Task: estimate the hybrid DFT (HSE06) result for KCuIn2Se4 (I-42m).
Answer: calculated electronic band gap 0.8 eV

Q: What does BLYP give for tetragonal zirconium silver germanide ZrAgGe (P4/nmm, no. 129) (using the ZrCuGe cell parameters)?
A: The calculated electronic band gap is 0.0 eV.

Task: estimate the r²SCAN0 result for Cu2ZnIn2Se5 (Cm).
Answer: calculated electronic band gap 1.6 eV

Q: What does hybrid DFT (HSE06) give for triclinic strontium lanthanum aluminum germanide SrLa$_{2}$Al$_{2}$Ge$_{4}$ (P-1, no. 2) (P-1 ordering)?
A: The calculated electronic band gap is 0.0 eV.

Q: What does DFT-PBEsol give for CdZnSe2 (P3m1) (-3.6% biaxial strain in the (0001) plane, other dimensions held)?
A: The calculated electronic band gap is 0.7 eV.
When unstrained CdZnSe2 (alloy, F-43m) is measured, the band gap is 2.1 eV (experimental value quoted from Adachi's 2009 compilation).

Q: What does DFT-PBEsol give for tetragonal intermetallic Mn$_{3}$CoFe$_{6}$Ni$_{6}$ (I4mm, no. 107)?
A: The calculated electronic band gap is 0.0 eV.

Q: What does DFT-PBEsol give for tetragonal intermetallic Zr$_{5}$Ni$_{2}$Au (P-4m2, no. 115)?
A: The calculated electronic band gap is 0.0 eV.

Task: estimate the DFT (LDA) result for ZnInAlTe4 (I-4).
Answer: calculated electronic band gap 1.0 eV